Simulation summary

monoclinic Mg<sub>7</sub>Si<sub>8</sub>O<sub>22</sub>(O<sub>2</sub>) (space group C2/m, monoclinic)
functional: r2SCAN
ρ: 2.86 g cm⁻³
formation energy with respect to competing phases: 50 meV/atom
cohesive energy: 5.95 eV atom⁻¹

antiperovskite Sc<sub>3</sub>SnC (310) surface
functional: r2SCAN
surface energy: 1.70 J/m²

zinc gallium oxide spinel
functional: r2SCAN
ρ: 6.18 g cm⁻³
formation energy with respect to competing phases: -54 meV/atom
cohesive energy: 4.66 eV atom⁻¹
measured: density = 6.17 g/cm³ (spinel, single crystal)

Cu2S3 (space group Fdd2)
functional: r²SCAN+rVV10
calculated direct gap E<sub>g</sub>^dir: 1.24 eV

tetragonal ScTaGe (space group P4/nmm, tetragonal)
functional: r2SCAN
modulus of rigidity: 54 GPa
Young's modulus: 142 GPa

low-temperature Ni<sub>3</sub>Sn<sub>2</sub>
functional: r2SCAN
ρ: 9.25 g cm⁻³
formation energy with respect to competing phases: -15 meV/atom
cohesive energy: 4.31 eV atom⁻¹
electronic DOS g(E<sub>F</sub>): 0.58 per eV per atom

tetragonal Ta<sub>4</sub>SeS (space group P4mm, tetragonal)
functional: r²SCAN+rVV10
a-axis plasma energy ħω_p: 2.93 eV
plasma frequency ω<sub>p</sub> along b: 2.93 eV
c-axis plasma frequency: 2.03 eV
largest principal value of the plasma frequency tensor: 2.93 eV

hexagonal AlRhO<sub>3</sub> (space group P6<sub>3</sub>/mmc, hexagonal)
functional: r2SCAN
incompressibility: 242 GPa

orthorhombic Sc<sub>4</sub>O (space group Cmm2, orthorhombic)
functional: r2SCAN
incompressibility: 79 GPa

orthorhombic ScNiIn (space group Pmma, orthorhombic)
functional: anisotropic Eliashberg theory in r²SCAN
Tc within anisotropic Migdal-Eliashberg theory at the r2SCAN level: 1.6 K

orthorhombic Ca<sub>5</sub>Al<sub>2</sub>Bi<sub>6</sub> (130) surface (space group Pbam, orthorhombic)
functional: r²SCAN+rVV10
work function Φ: 4.10 eV

Zn5O2(AsO4)2 (space group P-1)
functional: r²SCAN+U
ρ: 5.25 g cm⁻³
formation energy with respect to competing phases: 38 meV/atom

Ta7Ni6 (space group R-3m)
functional: anisotropic Eliashberg theory in r²SCAN
Tc within anisotropic Migdal-Eliashberg theory at the r2SCAN level: 1.1 K

Y2BiSe (space group R-3m)
functional: G0W0 from r²SCAN
G0W0 electron lifetime at 2 eV: 5.0 fs
single-shot GW inelastic MFP of excited electrons at 2 eV: 2.5 nm
single-shot GW inelastic MFP of excited electrons at 5 eV: 1.0 nm
τ<sub>h</sub> at 2 eV (G₀W₀): 12.3 fs
hole λ<sub>inel</sub> (2 eV, G₀W₀): 5.8 nm

orthorhombic Er<sub>3</sub>GaTe<sub>2</sub> (space group Immm, orthorhombic)
functional: r²SCAN+rVV10, harmonic
ω<sub>min</sub> at cell-doubling q-points (r2SCAN, negative if imaginary): 40 cm-1
r2SCAN maximum zone-center phonon frequency without the nonanalytic correction: 190 cm-1
lowest zone-centre optical mode frequency calculated with r2SCAN (negative if imaginary): 61 cm-1
avg. phonon freq. (DFT, r2SCAN): 113 cm-1
zero-point energy (r2SCAN): 20.9 meV/atom
first phonon band gap edge ratio from r2SCAN (upper/lower, 1 when there is no gap): 1

chalcopyrite zinc germanium diphosphide, start: r²SCAN
functional: GW (G0W0 from r²SCAN)
calculated E<sub>g</sub>: 1.98 eV
measured: band gap = 2.0 eV (single crystal, absorption edge and electroreflectance)

NbGe2 (space group P6222)
functional: PBEsol
ω<sub>log</sub>: 20.4 meV
defect-free London length λ<sub>L</sub>: 74 nm
clean-limit coherence length: 82 nm
relative width of the superconducting gap distribution on the Fermi surface: 23 %
λ × mean-squared phonon energy: 293 meV²

IrO3 (space group R-3c)
functional: r2SCAN
volume per atom: 10.6 Å³ per atom

orthorhombic BiReO<sub>4</sub> (041) surface (space group Cmcm, orthorhombic)
functional: r2SCAN
surface energy: 1.05 J/m²

Y2BeO4 (space group Pnma)
functional: strained cells' stresses (r²SCAN)
longitudinal modulus used as AMSET input: 204 GPa

tetragonal UNi<sub>8</sub> (space group I4/mmm, tetragonal)
functional: r2SCAN
heat of formation: -0.09 eV atom⁻¹

cubic Nb<sub>2</sub>Ru<sub>6</sub>B (110) surface (space group Fm-3m, cubic)
functional: r²SCAN+rVV10
surface energy: 3.28 J/m²

rock-salt lanthanum monotelluride (space group Fm-3m, cubic)
functional: r2SCAN
heat of formation: -1.84 eV atom⁻¹
measured: formation enthalpy = -279.2 kJ/mol, or -1.447 eV/atom (298 K, Knudsen effusion mass spectrometry)

L21 MgNi<sub>2</sub>Sb
functional: PBEsol
volume per atom: 14.1 Å³ per atom
measured: volume = 13.84 Å³/atom (diffraction)

monoclinic CaV<sub>3</sub>O<sub>8</sub> (space group P2<sub>1</sub>/m, monoclinic), temperature: 300
functional: Boltzmann equation in PET-OMat, on a structure that the potential relaxed and DFT didn't
phonon ⟨Γ/ω⟩ at 300 K (MLIP, BTE): 5.57 %
wave-like tunneling fraction of κ<sub>L</sub> at 300 K from the Boltzmann transport equation with a machine learning potential: 26.42 %
4-phonon scattering normalised by total scattering for heat-transporting modes at 300 K (phonon Boltzmann equation, MLFF): 11.7 %
MLIP-BTE mean free path Λ<sub>50</sub> at 50% thermal conductivity accumulation at 300 K: 4.3 nm

tetragonal Cd<sub>5</sub>OS<sub>4</sub> (space group I-4, tetragonal)
functional: r²SCAN+rVV10
volume per atom: 22.9 Å³ per atom

tetragonal ZrAgZn (space group I4mm, tetragonal)
functional: r2SCAN
calculated E<sub>g</sub>: 0.00 eV

tetragonal Li2HgGeO4 (space group I-42m, #121)
functional: r2SCAN
volume per atom: 11.8 Å³ per atom

HgBeS2 (space group Pna21)
functional: r²SCAN+rVV10
volume per atom: 19.0 Å³ per atom

tetragonal MgCdTe<sub>2</sub> (space group P-4m2, tetragonal), temperature: 300, mass of: Cd, mass: 24.3
functional: Boltzmann equation in r²SCAN+rVV10, with Cd's mass set to 24.3
r2SCAN Boltzmann-transport lattice thermal conductivity κ<sub>lat</sub> at 300 K, averaged over x, y and z, with the mass of one element artificially changed: 9.29 W/(m K)
maximum directional κ<sub>L</sub> at 300 K from the r2SCAN phonon Boltzmann transport equation with one element's mass modified: 9.30 W/(m K)
minimum over directions of the lattice thermal conductivity κ<sub>l</sub> at 300 K from r2SCAN Boltzmann transport with mass substitution on one element: 9.29 W/(m K)
lattice thermal conductivity anisotropy κ<sub>max</sub>/κ<sub>min</sub> at 300 K with one element's mass changed (BTE, r2SCAN): 1.00
direction-averaged κ<sub>L</sub> at 300 K without isotope scattering (r2SCAN phonon BTE, modified atomic mass for one element): 9.52 W/(m K)
mean fractional linewidth ⟨Γ/ω⟩ at T = 300 K from the phonon BTE (r2SCAN, one element assigned a different mass): 1.53 %

cubic Mn<sub>7</sub>Co (space group Im-3m, cubic)
functional: r2SCAN
incompressibility: 89 GPa

monoclinic SiSeS (space group P2<sub>1</sub>/c, monoclinic)
functional: r²SCAN+rVV10
lattice thermal conductivity along the a axis at 300 K from the Boltzmann transport equation with r2SCAN: 1.27 W/(m K)
κ<sub>L</sub> along b at 300 K (r2SCAN, phonon BTE): 2.97 W/(m K)
c-axis lattice thermal conductivity at 300 K from the Boltzmann transport equation with r2SCAN: 6.03 W/(m K)
MFP below which phonons contribute 50% of κ<sub>lat</sub> at 300 K (r²SCAN, BTE): 22.0 nm
average LTC at 300 K excluding isotope scattering, from r2SCAN Boltzmann transport calculations: 3.38 W/(m K)
four-phonon scattering fraction for heat-carrying modes at 300 K from the Boltzmann transport equation with r2SCAN: 13.4 %